When C(Si)^{0} (next to 1 C) in trigonal CSi3 (space group P3m1) (36-atom supercell, C-rich conditions) is calculated with PET-OMat-S (machine-learned potential), the formation energy E_f is 0.2 eV. When Li(i)^{0} in willemite-II trisilicon tetranitride (28-atom host supercell) is calculated with PBEsol (remark: doubtful), the net spin magnetic moment per cell is 0.024 μ_B and the max. atomic spin moment ms is 0.001 μ_B. We ran MS2 on orthorhombic vanadium diboride (VB2) (space group Cmmm) and found that its density of states within about 0.4 eV of the Fermi energy is 0.388 states/eV per atom. When the rhombohedral ZrTiN2(10-10) surface (space group R-3m) (film 3.6 angstroms in thickness) is calculated with PBE, the electron work function is 2.1 eV. When B1 lithium chloride is calculated with HSE06@PBE, the calculated width of the largest electronic gap close to EF is 7.833 eV and the calculated HOMO-LUMO gap is 7.833 eV. Experimentally, LiCl (Fm-3m) has a band gap of 9.4 eV. We ran LDA on the (010) surface of In3Al2GaP3As3 (space group Cm) (6.1 Å film) and found that its valence band maximum below the vacuum level is 5.3 eV. When V(Zn)^{0} (site 4 of 4) in rhombohedral MgZn4O5 (space group R3m) (30-atom host supercell) is calculated with PBE (remark: doubtful: the moment doesn't fit the electron count, so bands are partly filled on this k-mesh), the net spin magnetic moment per cell is 1.752 μ_B and the max. atomic spin moment ms is 0.324 μ_B. When the (11-20) surface of PTaC2 (space group R3m) (15.2 Å film) is calculated with r2SCAN+SOC, the electron work function is 3.6 eV.